Simulation summary

## InBAsSb (Pmm2), -0.5% biaxial strain in the (001) plane
PET-MAD-S 1.6 (machine-learned potential) results
remark: doubtful: it relaxed to a cell whose proportions differ from the given one's by over 8%
mean atomic volume: 22.4 Å^3/atom

## Co2Pd3Ni3Ge8 (Pm)
SevenNet-0 (machine-learned potential) results
bulk modulus B0: 130 GPa

## ZrSiO4 (Cmmm), on the lattice of GeSiO4
hybrid DFT (HSE06) results
theoretical band gap: 2.88 eV
experimental value: unstrained ZrSiO4 (I41/amd): band gap 7.1 eV (estimate from synchrotron-excited luminescence spectra)

## Ti2WMoTe8 (P-6m2)
rev-vdW-DF2 results
mean atomic volume: 26.3 Å^3/atom